Simulation summary

1. trigonal Cs3Sb2Br9, -1% uniaxial strain along [1-100]: DFT (PBE) calculated min. direct gap 2.016 eV [measured: unstrained Cs3Sb2Br9 (P-3m1): optical gap 2.3 eV (powder)]